According to DFT (r2SCAN), rhombohedral NaLaSn2O6 (space group No. 146) (remark: doubtful) has a volume of 12.8 Å³/atom.
At the DFT (r2SCAN) level, HgSnSe2 (space group P4/mmm) shows a volume of 25.2 Å³/atom.
According to MACE-MPA-0 (machine-learned potential), rhombohedral SrCu4P2 (space group No. 166) has a volume of 16.0 Å³/atom.
At the PBEsol+D3(BJ) level, Cs3RbAg2P2 (space group Pm) shows a volume of 30.2 Å³/atom.
At the DFT (LDA) level, monoclinic Cu2HgTiSSe3 (space group No. 8) shows a volume of 21.4 Å³/atom.
At the DFT (PBEsol) level, orthorhombic ordered Ga0.75Al0.25As (space group No. 25) shows a volume of 22.7 Å³/atom.
At the SevenNet-0+D3(BJ) (machine-learned potential) level, tetragonal K2SrSnTe4 (space group No. 121) (uniaxially strained by -1.5% along [100]) shows a volume of 33.7 Å³/atom.
At the DFT (r2SCAN) level, hexagonal NaAgC2 (space group No. 187) shows a volume of 21.8 Å³/atom.
According to DFT (r2SCAN), monoclinic Zr4V3CrGe4 (space group No. 12) (at 5 gigapascals) has a volume of 16.2 Å³/atom.
At the DFT (PBEsol) level, orthorhombic LaHg3Si (space group No. 42) shows a volume of 22.8 Å³/atom.
In the lab, PtTe (R-3m) shows a volume of 22.65 Å³/atom (diffraction). At the rVV10 level, rhombohedral PtTe (space group No. 166) shows a volume of 24.4 Å³/atom.
According to PET-OMAD-S (machine-learned potential), tetragonal Ga2AlBN4 (space group No. 111) has a volume of 9.6 Å³/atom.
Measurements on Cu3N (Pm-3m) find a volume of 13.87 Å³/atom (diffraction). At the BLYP level, cubic Cu3N shows a volume of 14.6 Å³/atom.
According to DFT (PBEsol), trigonal Rh2Al3 (space group No. 164) has a volume of 15.2 Å³/atom.
According to MACE-MPA-0 (machine-learned potential), AlSn3Cu2 (space group Fmm2) (-2.4% uniaxial strain along [010]) has a volume of 19.8 Å³/atom.
According to PET-OMat-S (machine-learned potential), rhombohedral NiSnSb (space group No. 166) has a volume of 21.3 Å³/atom.